DFT results

Task: estimate the LDA result for Ag6Al(11-20) surface in #148 (7.6 Å thick).
Answer: E_surf 1.56 J/m²

Q: What does vdW-DF2 give for ordered Sr0.5Ca0.5SnO3 in #31?
A: The calculated max. energy gap near EF is 2.337 eV and the calculated highest occupied to lowest unoccupied eigenvalue gap is 2.337 eV.

Q: What does LDA give for HfZrPtAu in P4mm?
A: The density of states N(E) averaged over approximately EF ± 0.4 eV is 0.677 states/eV per atom and the HfZrAu2–HfZrPt2 mixing energy (P4mm endmembers as reference) is 3.903 meV/atom.

Task: estimate the optB88-vdW result for Ge_{i}^{×} in CrGeMn2S6 in #146 (30-atom supercell, referenced to the pure elements) (remark: doubtful: it includes the strain energy of another functional's geometry).
Answer: defect formation energy 2.37 eV

Task: estimate the PBEsol result for Pd_{Cu} in CCuNS in #186 (substitution level 1/8).
Answer: calculated max. energy gap near EF 1.679 eV and calculated highest occupied to lowest unoccupied eigenvalue gap 0.000 eV
In the lab, undoped CCuNS (P63mc) shows a band gap of 3.6 eV.

Q: What does MACE-MPA-0 (machine-learned potential) give for CaMg3Sr2 in #123?
A: The VRH shear modulus G is 13.85 GPa, the E_VRH is 34.01 GPa, the elastic stiffness constant C11 is 30.90 GPa, the elastic stiffness constant C12 is 16.20 GPa, the elastic stiffness constant C13 is 15.73 GPa and the elastic stiffness constant C33 is 30.46 GPa.

Q: What does SCAN give for PtSe(101) surface in #84 (9.6 Å thick) (remark: doubtful: it includes the strain energy of another functional's geometry)?
A: The E_surf is 0.92 J/m².

Q: What does r²SCAN give for BrCl2F4IK4 in #38?
A: The effective mass of electrons is 1.39 m_0.

Task: estimate the r²SCAN result for MnNb2Ta2(001) surface in #139 (8.1 Å thick).
Answer: E_surf 2.86 J/m²

Task: estimate the PBEsol result for Al10As10GaInSb2 in #42 (remark: doubtful).
Answer: hole effective mass (harmonic mean over directions) 0.367 m_0

Q: What does SOGGA give for the (110) surface of La2YNi in P4mm (9.8 Å film)?
A: The work function φ is 2.81 eV.

Q: What does PBEsol give for CoRu3Sc4 in #139?
A: The E_f is -0.47 eV/atom.

Q: What does HSE06 give for Y substituting for La in monoclinic LaTaO4 in P21/c (12.5% Y)?
A: The calculated max. energy gap near EF is 5.095 eV and the calculated highest occupied to lowest unoccupied eigenvalue gap is 5.095 eV.

Q: What does OFR2 give for Co substituting for Mn in MnNi3 in P63/mmc (1 in 6) (remark: doubtful: it includes the strain energy of another functional's geometry)?
A: The energy of substitution is 0.28 eV.

Q: What does r²SCAN+SOC give for Cs2SnTe4Zn2(010) surface in #12 (6.7 Å thick) (remark: doubtful: it includes the strain energy of another functional's geometry)?
A: The E_surf is 0.28 J/m².

Q: What does HSE06 give for V_{Ag}^{×} (site 2 of 3) in Ag5Ga4Zn2 in #2 (33-atom supercell, referenced to the pure elements) (remark: doubtful: it includes the strain energy of another functional's geometry)?
A: The defect formation energy is 0.51 eV.